optB88-vdW predicts that L12 TaCo3 (Pm-3m) (+1.5% biaxial strain in the (110) plane) has an average volume per atom of 12.2 Å^3/atom. When unstrained TaCo3 (Pm-3m) is measured, the volume is 12.36 Å³/atom (diffraction). HSE06@PBE predicts that ZnS (F-43m, No. 216) (lattice parameters set to ZnSe values) has a theoretical direct band gap of 2.631 eV. Measurements on unstrained ZnS (zincblende, F-43m) find a band gap of 3.68 eV (300 K). DFT-PBEsol predicts that CdO (P42/mnm) has an average volume per atom of 17.1 Å^3/atom. In experiments on CdO (Fm-3m), the volume is 12.94 Å³/atom (diffraction). DFT-PBEsol gives CsAgO (Cmcm, No. 63) a formation energy from the elements of -0.79 eV/atom. DFT-PBE gives Mg2LaMnAl2 (Cmcm, No. 63) a net magnetic moment μ of 0.55 μ_B/atom. HSE06@PBE predicts that chalcopyrite AgAlSe2 (I-42d, No. 122) (under 3 GPa) has a theoretical band gap of 2.27 eV. In experiments on AgAlSe2 (chalcopyrite, I-42d) at ambient pressure, the band gap is 2.55 eV. DFT-PBEsol predicts that Ta2W2MoN5 (P3m1, No. 156) (under biaxial strain of +1.6% in the (0001) plane) has an average volume per atom of 10.5 Å^3/atom. r²SCAN+D3(BJ)-ATM predicts that WS2 (P6_3/mmc, No. 194) (under biaxial strain of -1.2% in the (0001) plane) has a lowest zone-center optical phonon frequency (negative if imaginary) of 24.02 1/cm. r²SCAN+rVV10 predicts that SnHfO4 (P-42_1m, No. 113) (uniaxial strain ∥ [110]: +1.5%) has a directionally averaged hole effective mass (harmonic mean) of 1.704 m0. DFT-PBEsol gives BVSi2 (R3m, No. 160) (under 4 GPa) a D(E) averaged from about 0.2 eV below to about 0.2 eV above EF of 0.446 states/eV per atom and a mean Fermi speed of 4.717 10⁵ m/s. DFT-PBE predicts that InGaN2 (Pmn2_1, No. 31) (under biaxial strain of +2% in the (001) plane) has a theoretical band gap of 0.26 eV. Experiment gives In0.5Ga0.5N (alloy, wurtzite, P63mc) a band gap of 1.75 eV (film, 295 K, optical absorption). DFT-PBEsol gives PbCd2Se3 (Imm2) a volumetric mass density of 5.931 g/cm^3, a mean nearest-neighbour distance of 2.673 Å, an a-axis lattice constant of 4.363 Å, a unit cell dimension b of 13.68 Å, a length of lattice vector c of 6.277 Å and an average distance from the Se site to its 4 nearest neighbors of 2.736 Å. DFT-PBE gives a sheet of BiSb3Te6 (+3% biaxial strain in its plane) a conduction band minimum below the vacuum level of 4.82 eV. DFT-PBEsol predicts that Mg4ZnO5 (C2/m, No. 12) has a directionally averaged hole effective mass (harmonic mean) of 1.206 m0. LAK gives RuAg (Cmmm) a net magnetic moment μ of 0.75 μ_B/atom. DFT-PBEsol predicts that La2Co3 (Cmce) (+1.6% uniaxial strain along [001]) has an a-axis lattice constant of 4.683 Å, a unit cell dimension b of 10.04 Å, a length of lattice vector c of 7.706 Å, a volumetric mass density of 8.333 g/cm^3, a mean nearest-neighbour distance of 2.570 Å and a shortest Co–X distance (X in the first shell) of 2.341 Å. In experiments on La2Co3 (Cmce), a = 4.853, b = 10.35, c = 7.801 Å (on the paper's own axes). WC predicts that Ca4SnAs (I4mm, No. 107) (remark: doubtful: it includes the strain energy of another functional's geometry) has a formation energy from the elements of -0.74 eV/atom. DFT-r2SCAN predicts that Ga2Al2AsSb3 (R3m, No. 160) has a lowest zone-center optical phonon frequency (negative if imaginary) of 40.09 1/cm. DFT-r2SCAN gives a sheet of WSeTe (-0.5% uniaxial strain along a shortest lattice vector) an energy difference ΔE with respect to the unstrained lattice of 0.284 meV/atom and a uniaxial stress (tension positive) of -0.546 N/m. MACE-MPA-0 (machine-learned potential) gives Na2Mn2PAs (P4mm, No. 99) (remark: doubtful: it relaxed to a cell whose proportions differ from the given one's by over 8%) a lowest zone-center optical phonon frequency (negative if imaginary) of 121.8 1/cm. DFT-PBEsol predicts that half-Heusler TiNiGe (F-43m, No. 216) has a bulk modulus of 160 GPa. DFT-PBE gives PbSc4Te7 (P-3m1) (remark: doubtful: it includes the strain energy of another functional's geometry) a formation energy from the elements of -1.03 eV/atom. DFT (LDA) gives CuH2 (P4_2/mnm, No. 136) a D(E) averaged from about 0.2 eV below to about 0.2 eV above EF of 0.152 states/eV per atom. DFT-PBEsol predicts that EuGeN2 (P3m1, No. 156) (under biaxial strain of -1% in the (0001) plane) has a mean Fermi speed of 0.963 10⁵ m/s, a largest local magnetic moment (spin contribution) of 6.393 Bohr magnetons, an energy difference ΔE with respect to the unstrained lattice of 0.875 meV/atom and a ⟨σ∥⟩ (tension positive) of -0.920 GPa. DFT-r2SCAN predicts that Rb5NaSe3 (P-62m, No. 189) has a CBM effective mass of 0.30 m0. SCAN predicts that PbGe (P3m1, No. 156) (lattice parameters set to SnGe values) has a D(E) averaged from about 0.2 eV below to about 0.2 eV above EF of 0.241 states/eV per atom. PBE+D3(BJ) predicts that Ga2TeSe (P-6m2, No. 187) (under 4 GPa) has an average volume per atom of 24.7 Å^3/atom. DFT-r2SCAN gives Al7As3Sb4 (Cm, No. 8) a theoretical direct band gap of 1.386 eV. DFT-PBE gives Ba2CaOsO6 (Fm-3m) a net magnetic moment μ of 0.20 μ_B/atom. PET-OMAD-S (machine-learned potential) predicts that AlTaSi2 (R3m, No. 160) (under 8 GPa) (remark: doubtful: it relaxed to a cell whose proportions differ from the given one's by over 8%) has an average volume per atom of 15.8 Å^3/atom. HSE06@PBE gives In3BP4 (P-43m) a theoretical band gap of 1.09 eV. PBE0@PBE gives Sn3Si5 (C2/c, No. 15) (uniaxial strain ∥ [100]: -2.4%) a theoretical direct band gap of 1.556 eV.